Calculated properties

When L12 Co3V is calculated with hybrid DFT (HSE06) (remark: without LO-TO splitting), the highest-frequency Γ mode without LO–TO splitting is 326 1/cm.

When orthorhombic PdHfSi in Pnma, #62 is calculated with DFT (r2SCAN), the lattice constant a is 6.566 angstrom, the b is 3.867 angstrom, the unit-cell parameter c is 7.556 angstrom, the mass per unit volume is 10.84 g cm⁻³ and the mean nearest-neighbour distance is 2.561 angstrom. As measured, it has a = 6.57, b = 3.874, c = 7.565 Å (diffraction, on the paper's own axes).

When orthorhombic GeSiO4 in Cmmm, #65 (biaxial ε∥ = +1%, (001) plane) is calculated with DFT (r2SCAN), the energy relative to the unstrained structure is 2.195 meV per atom and the mean in-plane stress (negative in compression) is 4.600 GPa.

When hexagonal CaSiTeO6 in P-6c2, #188 is calculated with MACE-MPA-0 (machine-learned potential), the formation energy per atom is -2.29 eV atom⁻¹.

We ran PET-OMAD-S (machine-learned potential) on YWO4 in Cmmm and found that its atomic volume is 12.9 Å³ per atom.

When Hg2GeTe4 in I-4 (+3.38% shear strain between [001] and [100]) is calculated with rev-vdW-DF2, the softest optical mode frequency at q = 0 (negative if unstable) is 31.22 1/cm.

We ran DFT (PBEsol) on triclinic Pb4RuP4 in P1, #1 and found that its formation energy per atom is 0.10 eV atom⁻¹.

We ran AM05 on monoclinic AlLuSi2O7 in C2, #5 and found that its electron effective mass is 0.46 m_e.